Calculated properties

We ran LDA on the AgCu (1 1 0) surface (space group P4/nmm) (4.0 Å film) (remark: doubtful: it includes the strain energy of another functional's geometry) and found that its surface energy σ is 1.52 J/m2. When a (100) thin film of iridium dioxide (about 11 Å thick) is calculated with PBEsol, the WF is 6.20 eV. When the α-NaFeO2-type SrHfN2 (11-20) surface (space group R-3m) (6.6 Å film) is calculated with HSE06@PBE, the valence band maximum below the vacuum level is 3.37 eV. When a sheet of MoSeTe (space group R3m) (1 layer) is calculated with PBE+rVV10L (remark: doubtful), the valence band maximum below the vacuum level is 5.51 eV. When dicalcium stannide (space group P6_3/mmc) is calculated with PBEsol, the density of states within about 0.4 eV of the Fermi energy is 0.177 states/eV per atom. When Ge substituting for C (next to 1 Nb, 4 Ta and 1 Ti) in TiTa2NbC4 (space group Cmmm) (25% Ge) is calculated with LDA, the unit-cell parameter a is 6.658 Å, the unit-cell parameter b is 9.121 Å, the length of lattice vector c is 3.202 Å, the average bond length at the dopant site (6 nearest neighbors) is 2.467 Å and the ΔV/V (per-atom volumes) is 14.91 %. When a two-dimensional crystal of Janus PtSSe (space group P3m1) (5 layers) is calculated with LDA (remark: doubtful), the WF is 4.74 eV. When the Bi_Se defect (site 1 of 2) in a sheet of Ga3Te2Se (16.7% Bi) is calculated with PBEsol, the vertical height h between the lowest and highest atoms is 5.511 Å, the average bond length at the dopant site (3 nearest neighbors) is 2.722 Å and the relative change in area per atom is 0.073 %. We ran r2SCAN on the Ge_Sb defect (next to 1 Ga and 3 In) in In2Ga3As3Sb2 (space group P1) (1 in 6) and found that its unit-cell parameter a is 4.232 Å, its unit-cell parameter b is 4.232 Å, its length of lattice vector c is 17.64 Å, its average bond length at the dopant site (4 nearest neighbors) is 2.548 Å and its ΔV/V (per-atom volumes) is -1.753 %. When TaNbAsP (space group Imm2) is calculated with PBE, the density of states within about 0.2 eV of the Fermi energy is 0.133 states/eV per atom. We ran PET-OMAD-S (machine-learned potential) on the neutral Va_Mg defect (8-fold site) in Mg3Li2Au (space group P-3m1) (36-atom cell, from the pure elements) and found that its defect formation energy is 0.97 eV. We ran PET-OMat-S (machine-learned potential) on ZrTi3N4 (space group C2/m) and found that its mean atomic volume is 10.3 Å^3/atom. In the lab, CdTe (P63mc) shows a band gap of 1.47 eV (film, UV-Vis absorption). We ran PBEsol on the wurtzite cadmium telluride (10-10) surface (space group P6_3mc) (11.9 Å film) and found that its theoretical bandgap energy is 1.22 eV. We ran r2SCAN on the Cs2TaCl6 (1 1 1) surface (space group Fm-3m) (6.1 Å film) (remark: doubtful: it includes the strain energy of another functional's geometry) and found that its surface energy σ is 0.09 J/m2. We ran PET-OMAD-S (machine-learned potential) on the TiBi2AlO6 (11-20) surface (space group R-3) (8.3 Å film) and found that its surface energy σ is 0.64 J/m2. We ran LAK on MgMn6Ga3As3 (space group P-6m2) and found that its theoretical bandgap energy is 0.00 eV.